DFT results

crystal  space group  system  functional  remark  calculated lowest direct bandgap [eV]  observed
ordered MoS0.5Se1.5  Cm  -  PBE+D3(BJ)  -  1.270  -
SnHfO4  I41md  (110) surface, 9.7 Å film  PBE0@PBE  -  4.898  -
Ba2SnPbO6  -  (100) film, about 9 Å thick, with Se for the outermost O  HSEsol  -  0.651  -
IrSbS  Pmn21  (100) surface, 9.6 Å film  LAK  doubtful: the gap is so narrow that the bands may be crossed or inverted  0.190  -
ordered K0.5Na0.5F  R-3m  (11-20)-oriented surface, t_film = 5.2 Å  DFT-PBEsol  -  4.571  -
ordered In0.5Ga0.5P0.5As0.5  R3m  -  PBE+D3(BJ)  -  0.153  -
HfZrS2Se2  C2/m  -  PBE+D3(BJ)  -  0.252  -
ordered PbS0.5Se0.5  P4mm  (110)-oriented surface, t_film = 15.3 Å  DFT (r2SCAN)  -  1.040  bulk PbS0.5Se0.5 (alloy, Fm-3m): band gap = 0.33 eV (300 K)
Li4NCl  R-3m  (11-20)-oriented surface, t_film = 3.6 Å  DFT-PBEsol  -  0.886  -
α-V2O5  Pmmn  sheet, 1 layer  hybrid DFT (HSE06)  -  3.906  bulk V2O5 (Pmmn): smallest direct gap = 2.3 eV (powder, diffuse reflectance)
ordered Cd0.4Hg0.6Se0.2Te0.8  Imm2  (100)-oriented surface, t_film = 9.1 Å  PBE+D3(BJ)  -  0.932  -
2H-Si0.5Ge0.5  -  (11-20)-oriented surface, 11.9 Å thick hydrogen-passivated film  DFT (LDA)  -  1.437  -
SnSSe  C2/m  -  HSE06@PBE  -  1.703  -
In3P2Sb  P3m1  (11-20)-oriented surface, t_film = 6.6 Å  hybrid DFT (HSE06)  -  1.230  -
NiAs-type MgTe  P63/mmc  (10-10) surface, 7.2 Å film  hybrid DFT (HSE06)  -  2.599  bulk MgTe (F-43m): band gap = 3.5 eV (quoted in the Experimental column of Table 1)
alpha-quartz germanium dioxide  -  (0001)-oriented surface, t_film = 11.4 Å  DFT-PBEsol  -  3.760  bulk GeO2 (hexagonal, quartz type, P3121): band gap = 6.6 eV
CsLuS2  P63/mmc  (11-20) surface, 3.9 Å film  HSE06@PBE  -  4.032  -
2H-NbLiS2  -  (11-20)-oriented surface, t_film = 8.3 Å  DFT-PBEsol  doubtful: the gap is so narrow that the bands may be crossed or inverted  0.071  -
wolframite-type MgWO4  P2/c  -  hybrid DFT (HSE06)  -  4.818  optical gap = 4.17 eV (at an unstated temperature, by ultraviolet–visible spectroscopy, on a sample made by solid-state reaction)
PbTe  P63/mmc  (010) surface, 15.5 Å film  hybrid DFT (HSE06)  -  0.828  bulk PbTe (rocksalt, Fm-3m): smallest direct gap = 0.32 eV (300 K)
ordered In0.5Ga0.5S0.5Se0.5  Cm  -  r2SCAN+D3(BJ)  -  1.261  -
ordered Sc0.5In0.5N  P4/mmm  (110)-oriented surface, t_film = 9.1 Å  DFT-PBEsol  doubtful: the gap is so narrow that the bands may be crossed or inverted  0.597  -
ZnCd3Se4  I-42m  sheet, 2 layers  GLLB-SC  -  2.452  -
AlGaInAs3  P3m1  -  DFT (r2SCAN)  -  0.622  -
antifluorite Mg2Ge  Fm-3m  (111) surface, 7.3 Å film  PW91  -  0.776  bulk Mg2Ge (antifluorite, Fm-3m): smallest direct gap = 1.64 eV (E0 transition at k = 0, tentative assignment, electroreflectance)
alpha-lead(II) oxide  -  -  DFT (r2SCAN)  -  2.608  smallest direct gap = 2.84 eV (300 K, optical absorption)
zinc-blende gallium antimonide  -  (110)-oriented surface, t_film = 4.3 Å  HSE06@PBE  -  1.874  bulk GaSb (sphalerite, F-43m): band gap = 0.68 eV (298 K)
ScAlN2  -  (110) film, about 8 Å thick ({100} on the underlying cubic axes)  DFT-PBE  -  1.307  -
Bi2O2S  I4/mmm  -  HSE03  -  2.163  -
BYNO (Ba2YNbO6)  Fm-3m  (110)-oriented surface, t_film = 9.0 Å  HSE06@PBE  -  3.850  bulk Ba2YNbO6 (Fm-3m): band gap = 3.8 eV (powder, diffuse reflectance)
3R-MoSSe  R3m  -  hybrid DFT (HSE06)  -  2.151  -
m-hafnium oxide  -  (010)-oriented surface, t_film = 5.2 Å  DFT-PBE  -  1.923  bulk HfO2 (monoclinic, P21/c): smallest direct gap = 5.61 eV (powder, 300 K, diffuse reflectance)